Simulation summary

| Compound | Space group | System | observed | Theory | Remark | Result |
|---|---|---|---|---|---|---|
| double perovskite WFeSr2O6 | - | - | ordered moment 3.86 μB (for Fe, 10 K, neutron powder diffraction) | DFT (r2SCAN) | - | maximum local moment m_max 3.65 μ_B; μ0M 0.38 T; unsigned degree of spin polarisation at EF 100 % |
| In2Si2O7 | C2/m | - | - | r2SCAN+rVV10 | - | G 69 GPa; E 183 GPa |
| NbRbB2O6 | Cmc21 | - | - | DFT (r2SCAN) | - | formation energy -2.62 eV atom⁻¹ |
| ferroelectric TaLiO3 | R3c | ion: O, by: vacancy, directions: 1 | - | HSE06 (on a learned potential's structures, which DFT didn't relax again where its forces were small, with any size correction from that potential's own relaxations, and in HSE06's lattice) | here with no correction for the supercell's size | V_O hopping barrier E_mig for the easiest percolating pathway at the HSE06 level 0.92 eV |
| rock-salt SnTe | Fm-3m | - | - | RPA on RPBE's orbitals, for r2SCAN+rVV10's lowest face | - | RPA surface energy 0.35 J/m^2 |
| IrPS | Pca21 | - | - | r2SCAN+rVV10 | - | net magnetic moment μ 0.00 Bohr magnetons per atom |
| Cd2MgBi2Br12 | P-31m | - | - | DFT (r2SCAN) | - | atomic volume 33.0 A^3/atom |
| Zr4Si4As2SeS | P4mm | - | - | DFT (r2SCAN) | - | bulk modulus B 124 GPa |
| TaSrO3 | I4/mcm | (0 0 1) facet | - | DFT (r2SCAN) | - | γ_surf 1.21 J/m^2 |
| Cu2KCsTeS | Pmmn | - | - | DFT (r2SCAN) | - | density 3.71 g/cm³; E_compound − E_competing phases 28 meV per atom; cohesive energy 3.21 eV atom⁻¹ |
| TiTaNbMo2Tc2 | Pnma | - | - | DFT (r2SCAN) | - | net magnetic moment μ 0.00 Bohr magnetons per atom |
| Cu3TaPo4 | P-43m | - | - | DFT (r2SCAN) | - | r2SCAN high-frequency relative permittivity 9.68 |